rutile SnO2 (space group P42/mnm), F on O's site
functional: the study of a defect (r²SCAN, against HSE06's band edges)
ΔHf of the defect at EF = E_VBM + Eg/2 in its most favorable growth limit: -1.00 eV

cubic AlSb
functional: r²SCAN+rVV10
m*_DOS,e: 1.39 m0
DOS effective mass md* for holes: 1.39 m0
minimum interband spacing to the next-higher band over near-edge electron states: 0.24 eV
effective electron mass mn* in the direction of lowest mass: 0.35 m0
m*e along the heaviest axis: 0.35 m0
energy separation between the CBM and the opposite-spin conduction band edge: 0.00 eV
lab value: electron mass 0.3 m_e (mean value)

IrZn15 (space group P-6m2), (0001) surface
functional: r2SCAN meta-GGA
surface energy σ: 0.77 J/m²

CuBa (space group P6₃/mmc)
functional: vdW-DF3-opt2
atomic volume: 34.1 Å3/atom

AlSr₃O₄F (space group I4/mcm)
functional: r2SCAN meta-GGA
compression modulus: 100 GPa

Ti₆ZnN₄ (space group Cmcm), Heᵢ
functional: r2SCAN meta-GGA
He binding energy (one added atom): -3.38 eV
relaxation volume of one He interstitial: 3.6 Å³
change in total cell magnetisation on addition of one helium atom: 0.00 μB

SrGe₃S₄ (space group Pm)
functional: an optimally tuned hybrid (PBE-based, with a spin-orbit correction)
calculated energy difference ΔEg between the smallest direct and fundamental band gaps using the optimally tuned (OT) hybrid: 0.00 eV

Fe₄MnSi₃ (space group Amm2)
functional: r2SCAN meta-GGA
magnetic moment per atom: 1.36 Bohr magnetons per atom
lab value: Fe4MnSi3 (alloy, P63/mcm): saturation moment per atom 0.9523 μB (20 K, vibrating-sample magnetometry)

Ta₂Te (space group P4/nmm)
functional: r²SCAN+rVV10
atomic volume: 21.6 Å3/atom

Cu2CdGeTe2Se2 (space group C2)
functional: HSE06 hybrid DFT
calculated Eg: 0.81 eV

TiGeO₄ (space group P4̄2₁m)
functional: r2SCAN meta-GGA
electron self-trapping energy: 0.11 eV
self-trapped electron level depth: 0.71 eV
Ti-centered electron polaron level depth: 0.71 eV

Sc2AsTe (space group R-3m)
functional: r²SCAN+rVV10
compression modulus: 81 GPa

perovskite CrScO₃
functional: r²SCAN+U+rVV10, without spin-orbit coupling, at 300 K
m*_DOS,e: 3.05 m0
DOS effective mass md* for holes: 7.38 m0

BaAg2O2 (space group I41/amd)
functional: HSE06 hybrid DFT
calculated Eg (direct): 3.09 eV
calculated band gap with SOC: 2.96 eV
crystal density: 6.78 g cm⁻³
decomposition energy ΔEd (compound minus competing phases): 14 meV per atom

BiSe₂(201) slab (space group C2/m)
functional: r²SCAN+D4
remark: perhaps lowered by a distortion
surface energy σ: 0.44 J/m²

SrBi2O4 (space group C2/m)
functional: r2SCAN meta-GGA
crystal density: 7.11 g cm⁻³
atomisation energy per atom: 4.39 eV atom⁻¹
lab value: density 7.392 g/cm³ (from XRD lattice parameters)

Zr₂HfN₃ (space group Immm)
functional: r2SCAN meta-GGA
crystal density: 9.37 g cm⁻³
decomposition energy ΔEd (compound minus competing phases): 40 meV per atom
atomisation energy per atom: 7.28 eV atom⁻¹
D(EF): 0.31 per eV per atom

A15 Mo3Pt (space group Pm-3n)
functional: r2SCAN meta-GGA
enthalpy of formation: -0.10 eV atom⁻¹

FeMo₄Hf₉ (space group P6₃/mmc)
functional: r2SCAN meta-GGA
remark: the magnetic order is undecided
largest atomic magnetic moment: 0.95 μB
volume magnetization μ0M: 0.05 T
magnitude of the spin polarization at the Fermi level: 9 %
energy by which FM order is favored over the best competing order: -1 meV per magnetic atom

SnGe₂O₆ (space group C2)
functional: r2SCAN meta-GGA
magnetic moment per atom: 0.00 Bohr magnetons per atom

Al₂CuV (space group P4/mmm)
functional: r2SCAN meta-GGA
remark: the magnetic order is undecided
largest atomic magnetic moment: 0.42 μB
volume magnetization μ0M: 0.00 T
magnitude of the spin polarization at the Fermi level: 0.00 %
energy by which FM order is favored over the best competing order: -3 meV per magnetic atom

HgGeS (space group P2₁/m)
functional: HSE06 hybrid DFT
calculated Eg (direct): 0.26 eV
calculated band gap with SOC: 0.00 eV

FeSm₂BaTe₅ (space group I4/mcm)
functional: r2SCAN meta-GGA
remark: 4f moments left out
magnetic moment per atom: 0.00 Bohr magnetons per atom

ordered CdTe₀.₇₅Se₀.₂₅ (space group I4̄2m)
functional: HSE06 hybrid DFT
calculated Eg: 1.48 eV

Ni₂UGe₂ (space group I4/mmm)
functional: r²SCAN+rVV10
elongation of the equilibrium morphology: 1
equilibrium crystal shape (ECS) flatness: 1.41
area-weighted mean surface energy from the Wulff construction: 1.65 J/m²
5 nm particle formation energy: -0.304 eV atom⁻¹
Wadell sphericity of the Wulff polyhedron: 0.92

ordered Hg₀.₅Zn₀.₅Se (space group P4̄m2)
functional: r²SCAN+rVV10
compression modulus: 60 GPa

Mo₄W₁₁Li (space group Pm), no spin
functional: r2SCAN meta-GGA
atomic volume: 15.6 Å3/atom

RuV₂N (space group P6₃/mmc), Va_{N}⁰
functional: r²SCAN with the RPA's correction
V_N formation energy (RPA-corrected): 2.66 eV

Si₂BAs (space group R3m)
functional: r2SCAN meta-GGA
crystal density: 3.48 g cm⁻³
decomposition energy ΔEd (compound minus competing phases): 193 meV per atom
atomisation energy per atom: 4.52 eV atom⁻¹

Sc₅O₂(100) slab (space group C2/c)
functional: r2SCAN meta-GGA
surface energy σ: 1.36 J/m²

Sc₂CaSe₄ (space group Fd3̄m)
functional: HSE06 hybrid DFT
calculated Eg (direct): 2.61 eV

Y₃GeN₂ (space group P6₃/mmc)
functional: DFT-LDA
magnetic moment per atom: 0.00 Bohr magnetons per atom